compound; space group; case; theory; remark; result; measured
LiNbO3-type magnesium metatitanate; R3c; -; GGA-PBEsol; -; average electron effective mass 1.82 mₑ; -
Cl6 Cs2 Cu1 Ir1; Fm-3m; -; GGA-PBEsol; doubtful: the gap is so narrow that the bands may be inverted; harmonic mean of the directional hole effective masses 2.108 mₑ; -
Pt1 S8 Sn1 Ti2; P2/m; -1% (001) biaxial strain; r2SCAN+D3(BJ); -; cell volume per atom 20 Å^3/atom; -
tungsten diselenide; P-6m2; -; r2SCAN+D3(BJ); -; cell volume per atom 22 Å^3/atom; WSe2 (P63/mmc): volume 20.15 Å³/atom (diffraction)
NaCaPbNbO6; F-43m; -; TPSS; doubtful; harmonic mean of the directional hole effective masses 1.499 mₑ; -
O4 U1 Y1; P4/mmm; +1.6% (001) biaxial strain; MACE-MPA-0 (machine-learned potential); -; cell volume per atom 13 Å^3/atom; -
WMnFeGa; P4222; at 5 GPa; r²SCAN; -; relative volume change -1.875 %; -
PtP; R-3m; -4.5% biaxial strain in the (0001) plane; r²SCAN; -; strain along the (0001) plane normal 16.31 %; -
Ta3Nb4Co6; R-3m; +1.5% biaxial strain in the (0001) plane, other dimensions held; GGA-PBEsol; -; "DOS within ~0.4 eV of EF 1.066 states/eV per atom; energy relative to the unstrained structure 9.542 meV per atom; mean in-plane stress σ∥ (positive = tensile) 7.622 GPa"; -
F6 Na2 W1; Immm; -; GGA-PBEsol; -; formation enthalpy -2.5 eV atom⁻¹; -
Ge1 Si3 Te4 Ti2 Zr2; Pm; -; GGA-PBEsol; -; formation enthalpy -0.8 eV atom⁻¹; -
C4 Cl3 Co1 O4 Pb1; R3; -; r2SCAN+D3(BJ); -; cell volume per atom 20 Å^3/atom; -
Al1 Mo1 Nb2; P42/mmc; -; r²SCAN; -; "DOS within ~0.4 eV of EF 0.718 states/eV per atom; energy relative to the ordered Fm-3m structure -33.81 meV per atom"; -
BaGe2; P-3m1; -; SG4; -; formation enthalpy -0.6 eV atom⁻¹; -
Ga1 Na1 Te2; I4/mcm; -; GGA-PBEsol; -; "density 5.222 g/cm³; average nearest-neighbor distance 2.831 Å; lattice parameter a 8.096 Å; unit cell dimension c 6.752 Å; average of the 10 shortest interatomic distances from the Na site 3.413 Å"; a = 8.22 Å
Ga1 O3 Y1; Pm-3m; -; GGA-PBEsol; -; "C44 99.26 GPa; Voigt-Reuss-Hill Poisson ratio ν_VRH 0.273; speed of sound (longitudinal, polycrystalline) 7.392 km s⁻¹; speed of sound (shear waves, polycrystal) 4.131 km s⁻¹; θD from the mean sound velocity 617.6 K"; -
Ni7 Pt5; Cm; -; SevenNet-0 (machine-learned potential); -; formation enthalpy 0.0 eV atom⁻¹; -
Ag3 In1 O8 P2; C2/m; +1.5% (001) biaxial strain; LDA; -; theoretical smallest valence-to-conduction band gap at the same k-point 1.561 eV; -
Br2 H1 Tl1; I4/mcm; +3% shear deformation between [110] and [001]; HSE; -; theoretical bandgap energy 3.5 eV; -
In2 Mg3 Sn3; Immm; -; SG4; -; cell volume per atom 24 Å^3/atom; -
Co1 Mo1 Ta1 Ti1; Imm2; -; GGA-PBEsol; -; total magnetic moment per atom 0.1 μ_B/atom; -
Co1 Nb6; I4/mmm; uniaxial strain ε = -0.75% along [001]; PET-MAD-S 1.6 (machine-learned potential); -; cell volume per atom 17 Å^3/atom; -
Co2 Ni2 Pd1 Pt5; P2/m; ε = +2% along [100], all other strain components zero; r²SCAN; -; "average nearest-neighbor distance 2.637 Å; shortest bond length from Ni to its first coordination sphere 2.647 Å; maximum distance from Ni to its first-shell neighbors 2.790 Å"; -
Cd3Hg2ZnTe6; P3m1; -; TASK; -; harmonic mean of the directional hole effective masses 0.221 mₑ; -
In1 N2 Sc1; P-3m1; -; LDA; without LO-TO splitting; highest phonon wavenumber at q = 0 (without LO–TO splitting) 573 cm^-1; -
sulfurous dichloride; P21/c; P = 4 GPa; HSE06+D3; doubtful; average electron effective mass 1.54 mₑ; -
Cu2SnSe2Te; Imm2; -; r²SCAN; -; DOS within ~0.2 eV of EF 0.038 states/eV per atom; -
Ir1 Pd8; I4/mmm; -; GGA-PBEsol; -; cell volume per atom 14 Å^3/atom; -
C6H6N4O2; P-1; -; r2SCAN+D3(BJ); -; "lattice parameter a 4.994 Å; unit cell dimension b 7.024 Å; unit cell dimension c 9.920 Å; density 1.707 g/cm³; average nearest-neighbor distance 1.151 Å; shortest bond length from N to its first coordination sphere 1.013 Å"; a = 5.025, b = 7.098, c = 10.12 Å (single crystal, 153 K, single-crystal diffraction, on the paper's own axes)
Bi1 Sb3 Te6; C2/m; 47% unlike-species pairs, C2/m ordering; GGA-PBEsol; -; "DOS within ~0.4 eV of EF 0.588 states/eV per atom; energy relative to the ordered Imm2 structure 3.110 meV per atom"; -
Ag2 Ba2 O2 Se2 Zn1; I4/mmm; -; HSE; -; cell volume per atom 20 Å^3/atom; -
Mg1 P1 Se3; R-3; -; r2SCAN+D3(BJ); -; cell volume per atom 24 Å^3/atom; volume 23.91 Å³/atom (diffraction)